Computed values

Q: What does DFT (PBE) give for chalcopyrite CuGaSe2 (I-42d) (+2% equibiaxial strain in (001))?
A: The V/N is 23 Å3/atom.
As measured, unstrained CuGaSe2 (I-42d) has a volume of 21.76 Å³/atom (293 K, diffraction).

Q: What does HSE06@PBE give for WSeTe (P3m1) (-1.2% equibiaxial strain in (0001)) (remark: doubtful: the step to a band edge, which was taken from another method's bands, may not hold here)?
A: The calculated band gap is 1.0 eV.